First-principles data

tetragonal scheelite BiVO4 (I41/a) / PBEsol / average volume per atom: 13 Å^3/atom; vs experimental value: BiVO4 (Pbcn): volume = 13.51 Å³/atom (diffraction)
GaAlB2Sb4 (Pmm2), +3% biaxial strain in the (001) plane / PBEsol / average volume per atom: 24 Å^3/atom
CdMg₂Zn₂Se₅ (R3m) / HSE06 / average volume per atom: 26 Å^3/atom
Pb3Bi2S6 (R-3m) / rVV10 / average volume per atom: 27 Å^3/atom; vs experimental value: Pb3Bi2S6 (Cmcm): volume = 25.89 Å³/atom (diffraction)